{"formula": "MnP-type palladium monosilicide", "measured": "a = 5.617, b = 3.391, c = 6.153 Å (diffraction, on the paper's own axes), density 7.69 g/cm³", "xc": "DFT-PBE", "a-axis lattice constant [Å]": 5.616, "unit-cell parameter b [Å]": 3.473, "cell parameter along the c axis [Å]": 6.173, "ρ_calc [g/cc]": 7.420, "average distance from each atom to its closest neighbor [Å]": 2.456}